Simulation summary

Tersoff (force field) run on orthorhombic tridymite (silica) in C2221, +1.2% uniaxial strain parallel to [100] finished: mean atomic volume = 15.8 Å³ per atom [expt.: unstrained SiO2 (C2221): volume 15.08 Å³/atom (diffraction)]
PET-OMat-S (machine-learned potential) run on NbCo2Ni in P4/mmm finished: wavenumber of the lowest-lying optical phonon at the Brillouin zone centre (negative if imaginary) = 113.5 cm^-1
PET-MAD-S 1.6+D3(BJ) (machine-learned potential) run on K4Ag2AsBi in Amm2, +3% biaxial strain in the (001) plane finished: mean atomic volume = 32.8 Å³ per atom
rigid-ion Morse (force field) run on SnGeO4 in Cmmm, -0.8% uniaxial strain along [100] finished: wavenumber of the lowest-lying optical phonon at the Brillouin zone centre (negative if imaginary) = 160.3 cm^-1
GGA-PBEsol run on ZnGaAlO4 in Imma, -1.2% biaxial strain in the (001) plane finished: mean atomic volume = 9.8 Å³ per atom
PET-OMat-S+D3(BJ) (machine-learned potential) run on ordered In0.25Ga0.75Se in P3m1 finished: mean atomic volume = 25.6 Å³ per atom
GGA-PBEsol run on bismuth arsenate (BiAsO4) in I-4, at 0.5 GPa finished: wavenumber of the lowest-lying optical phonon at the Brillouin zone centre (negative if imaginary) = 42.00 cm^-1
r2SCAN+rVV10 run on WReS4 in P-6m2, at 6 GPa finished: magnetic moment per atom = 0.10 μ_B/atom